Fe$_{12}$Si$_2$O$_{21}$(OH)$_2$ in C2, no. 5
functional: r2SCAN+U+rVV10
total magnetic moment per atom: 0.00 μB/atom

CuHfF$_2$ in I$\bar{4}$, no. 82
functional: r²SCAN
mean atomic volume: 13.1 A^3/atom

W2FeAl2Si4 in I4/mmm
functional: r²SCAN
calculated E$_g$: 0.00 eV

Ti4Fe16AlSi11 in I4/mmm
functional: r²SCAN
compression modulus: 259 GPa

rock-salt titanium nitride, (100) facet
functional: r²SCAN
work function φ: 2.74 eV
expt.: TiN (Fm-3m): work function = 3.74 eV

Sr$_2$Cu$_3$O$_5$ in Cmmm, no. 65
functional: r2SCAN+U
total magnetic moment per atom: 0.00 μB/atom

β-strontium bromide in Fm$\bar{3}$m, no. 225
functional: SCAN
mean atomic volume: 33.1 A^3/atom
expt.: SrBr2 (P4/n): volume = 32.22 Å³/atom (diffraction)

TmPtScO5 in P3m1
functional: r²SCAN
mean atomic volume: 11.8 A^3/atom

FeRhIn6 in Pmn21, (100) surface
functional: GGA-PBEsol
surface energy: 1.07 J m⁻²

CrVF7 in P21/c
functional: r2SCAN+U+rVV10
calculated density: 3.73 g/cc
decomposition energy ΔE$_d$ (compound minus competing phases): 8 meV/atom

MgMo3O6 in Cm
functional: HSE
calculated E$_g$: 1.07 eV

Cu$_2$HfO$_4$ in P$\bar{1}$, no. 2
functional: r²SCAN
largest site-resolved magnetic moment: 0.61 Bohr magnetons
magnetisation μ$_{0M}$: 0.00 T
energy advantage of parallel spin alignment over the best alternative arrangement: -40 meV per magnetic atom